Calculated properties

Task: estimate the r2SCAN meta-GGA result for In2CoSi2 (C2/m).
Answer: density 6.604 g/cm³, mean distance to the nearest neighbour 2.485 Å, lattice constant a 10.10 Å, lattice constant b 3.671 Å, lattice constant c 9.723 Å and β of the conventional cell 105.9 °

Q: What does HSE06 hybrid DFT give for Al2Cu2AgRh3 (Pmmm) (ε_[010] = +0.8%, uniaxial)?
A: The volume is 13.5 Å³ per atom.

Q: What does r2SCAN meta-GGA give for IrMo (Pm-3m)?
A: The reflectance at 589 nm is 64.59 %, the refractive index at 589 nm is 2.443 and the refractive index at 193 nm is 1.036.

Task: estimate the r2SCAN+D3(BJ) result for C6H6In2F2Se4 (P-1) (at 1 GPa) (remark: doubtful).
Answer: hole mass (harmonic mean over directions) 2.449 m_e

Q: What does r2SCAN+D3(BJ) give for In2Ga4TeS3Se2 (Cm)?
A: The volume is 25.7 Å³ per atom.

Q: What does DFT (PBEsol) give for SnGe5 (P21/m) (+0.5% biaxial strain in the (001) plane)?
A: The volume is 24.9 Å³ per atom.

Q: What does r2SCAN+D3(BJ)-ATM give for CsNbO3 (R3m) (remark: doubtful)?
A: The hole mass (harmonic mean over directions) is 2.335 m_e.

Q: What does DFT-LDA give for Sn2Ta2S7Se (P3m1)?
A: The formation energy is -0.77 eV per atom.

Task: estimate the PBEsol0 result for antiferrodistortive TiSrO3 (-1% (001) biaxial strain).
Answer: theoretical band gap 4.15 eV
Experiment gives unstrained TiSrO3 (I4/mcm) a band gap of 3.2 eV (single crystal, 4.2 K, spectroscopic ellipsometry).

Q: What does B3PW91 give for BiCu2SbS2F4 (Amm2)?
A: The theoretical band gap is 3.36 eV.

Task: estimate the SevenNet-0 (machine-learned potential) result for NbTi5 (Amm2) (ε_[001] = -2%, uniaxial) (remark: doubtful).
Answer: energy relative to the unstrained cell 0.593 meV/atom and uniaxial stress, positive in tension -0.523 GPa

Q: What does DFT (PBEsol) give for Pt3Fe3V2 (Pmmm) (remark: doubtful)?
A: The volume is 13.0 Å³ per atom.